[GGA-PBEsol] zinc-blende ZnS in F-43m, +2.4% biaxial strain in (001), no Poisson relaxation: mean electron mass = 0.16 m_e; vs lab value: unstrained ZnS (zincblende, F-43m): electron mass 0.34 m_e (average mass at zone centre)
[r²SCAN] rock-salt CsF in Fm-3m: mean electron mass = 0.42 m_e
[DFT-LDA] 3C-SiC in F-43m, -3% uniaxial strain along [001] (remark: doubtful: the result may have an error that comes from the set-up or the analysis): mean electron mass = 0.30 m_e; vs lab value: unstrained SiC (3C, F-43m): electron mass 0.32 m_e (conductivity)
[GGA-PBEsol] NaCl-type MgSe, under uniaxial strain of -1.5% in the [110] direction (remark: doubtful): mean electron mass = 0.29 m_e
[mBJ] cubic perovskite CsHgF3 in Pm-3m, at 5 GPa: mean electron mass = 0.46 m_e
[GGA-PBEsol] AlAs, at p = 2 GPa: mean electron mass = 0.30 m_e; vs lab value: AlAs (F-43m) at ambient pressure: electron mass 0.71 m_e (density-of-states, X minimum)
[GGA-PBEsol] B3PN2 in Imm2: mean electron mass = 0.29 m_e
[AM05] half-Heusler HfPtGe, under uniaxial strain of +1.6% in the [001] direction (remark: doubtful): mean electron mass = 1.03 m_e
[RPBE] ZnTe, ε_biax = -1% in the (110) plane: mean electron mass = 0.10 m_e; vs lab value: unstrained ZnTe (F-43m): electron mass 0.12 m_e (average weighted mass)
[PW91] rhombohedral CsSbF6 in R-3: mean electron mass = 1.04 m_e
[GGA-PBEsol] B2AsSb in R3m, +1.5% uniaxial strain along [0001]: mean electron mass = 0.30 m_e
[GLLB-SC] brucite MgH2O2: mean electron mass = 0.51 m_e
[DFT-LDA] trigonal TiSiC2 in P3m1, uniaxial strain ∥ [11-20]: +2.25%, transverse dimensions constant (remark: doubtful: the k-points may have missed a band edge, or a crossing of bands): mean electron mass = 0.31 m_e
[GGA-PBEsol] cubic CdAl2S4 in Fd-3m, lattice fixed to that of ZnAl2S4: mean electron mass = 0.43 m_e
[GGA-PBE] HfNiGe in F-43m, -2.4% biaxial strain in the (001) plane: mean electron mass = 0.67 m_e
[SCAN] nitratine (NaNO3): mean electron mass = 2.53 m_e
[GGA-PBEsol] tetragonal Ga2AlPSb2 in I-4m2, lattice fixed to that of Ga2AlPAs2 (remark: doubtful): mean electron mass = 0.29 m_e
[GLLB-SC] tetragonal ordered In0.5Al0.5P in P-4m2: mean electron mass = 0.31 m_e
[GGA-PBEsol] half-Heusler TiIrSb in F-43m: mean electron mass = 0.63 m_e
[GGA-PBEsol] wurtzite CdSe in P63mc: mean electron mass = 0.05 m_e; vs lab value: electron mass 0.13 m_e (mean value)
[BLYP] rhombohedral ordered Sc0.5Al0.5N in R3m, under uniaxial strain of +1.6% in the [1-100] direction (remark: doubtful): mean electron mass = 2.02 m_e
[WC] hexagonal diamond Si in P6_3/mmc: mean electron mass = 0.26 m_e; vs lab value: Si (phase not stated): electron mass 0.19 m_e (light electrons (smaller of two masses))
[r²SCAN+D3(BJ)] rock-salt AgCl in Fm-3m: mean electron mass = 0.28 m_e; vs lab value: electron mass 0.3988 m_e (cyclotron resonance)
[GGA-PBEsol] hexagonal ordered Cd0.5Zn0.5S in P6_3mc: mean electron mass = 0.14 m_e
[GLLB-SC] ZnO: mean electron mass = 0.24 m_e; vs lab value: electron mass 0.24 m_e (298 K)
[GGA-PBE] InP, under uniaxial strain of -1.5% in the [001] direction: mean electron mass = 0.05 m_e; vs lab value: unstrained InP (zincblende, F-43m): electron mass 0.08 m_e (298 K)
[GGA-PBEsol] trigonal BeZn2S3 in P3m1: mean electron mass = 0.22 m_e
[revPBE] AlB2N3 in I-4m2, -1.6% biaxial strain in the (001) plane: mean electron mass = 0.44 m_e
[GGA-PBEsol] antifluorite Li2Te: mean electron mass = 0.35 m_e
[DFT-LDA] trigonal AlBNP in P3m1, under uniaxial strain of +0.5% in the [11-20] direction: mean electron mass = 0.42 m_e
[GGA-PBEsol] vacancy-ordered double perovskite Cs2SnCl6, ε_biax = +0.5% in the (001) plane: mean electron mass = 0.55 m_e
[rev-vdW-DF2] trigonal SrMg2Sb2 in P-3m1: mean electron mass = 0.25 m_e